AlFeGe [Pnma, orthorhombic]; r2SCAN; mean atomic volume 13.1 A^3/atom
C24H18N6 [P-1, triclinic], under an applied pressure of 0.5 GPa; HSE06+D3; mean atomic volume 9.5 A^3/atom; vs experiment: C24H18N6 (P-1) at ambient pressure: volume = 10.20 Å³/atom (298 K, diffraction)